Simulation summary

Task: estimate the r2SCAN result for Cu$_3$O$_4$ (space group I4$_1$/a, no. 88).
Answer: K$_0$ 142 GPa

Q: What does r2SCAN+rVV10 give for Ag$_5$PO$_4$ (space group I-4, no. 82)?
A: The ΔE$_f$ is -0.87 eV atom⁻¹.

Task: estimate the r2SCAN+U result for Ru$_2$VO$_6$ (space group P-42$_1$m, no. 113).
Answer: mean atomic volume 10.3 A^3/atom

Q: What does r2SCAN+rVV10 give for TaPtTe$_3$ (space group P2$_1$/c, no. 14)?
A: The ΔE$_f$ is -0.43 eV atom⁻¹.

Task: estimate the r2SCAN+U result for trirutile nickel antimonate.
Answer: largest atomic magnetic moment 1.71 μ_B, spontaneous magnetization 0.00 T and FM stabilisation energy against the most favourable competing order -6 meV per magnetic atom
As measured, it has an ordered moment of 1.6 μB (for Ni, 1.5 K, neutron powder diffraction).

Q: What does r2SCAN give for Ta$_2$Fe$_3$Co (space group P6$_3$/mmc, no. 194)?
A: The mean atomic volume is 13.3 A^3/atom.

Task: estimate the r2SCAN result for NbO$_2$F (niobium dioxyfluoride) (space group P4$_2$/m, no. 84).
Answer: mean atomic volume 17.1 A^3/atom

Task: estimate the r2SCAN result for Mn4N3 (space group I4/mmm).
Answer: mean atomic volume 10.1 A^3/atom

Task: estimate the HSE06 result for Li6ZnV3O3H6F23 (space group R3).
Answer: calculated electronic band gap 5.53 eV

Task: estimate the r2SCAN result for Cr3SnC (space group Cmcm).
Answer: mean atomic volume 13.9 A^3/atom

Q: What does r2SCAN+rVV10 give for Si$_3$S$_7$ (space group P-1, no. 2)?
A: The calculated minimum vertical gap between the valence and conduction bands is 2.81 eV.

Q: What does r2SCAN+rVV10 give for AgRuO(PO4) (space group Pnna)?
A: The mean atomic volume is 12.7 A^3/atom.